Calculated properties

[QSGW] MgGa2SnN4 [I-42m]: least direct gap by QSGW = 3.42 eV
[QSGW] alpha-GaO2H: least direct gap by QSGW = 7.80 eV; vs experimental value: GaO2H (Pnma): band gap 4.9 eV (nanostructure, UV-vis absorption)
[QSGW] orthorhombic PdS2: least direct gap by QSGW = 1.88 eV
[QSGW] RhLaS3 [Pnma]: least direct gap by QSGW = 1.43 eV
[QSGW] Zn5SeS4 [I-4m2]: least direct gap by QSGW = 3.97 eV
[QSGW] hexagonal antiperovskite Ba3SbN: least direct gap by QSGW = 1.98 eV
[QSGW] cristobalite-type GeO2 [P41212]: least direct gap by QSGW = 8.45 eV; vs experimental value: GeO2 (rutile, P42/mnm): band gap 4.68 eV
[QSGW] SnCdNa2S4 [I-4]: least direct gap by QSGW = 4.38 eV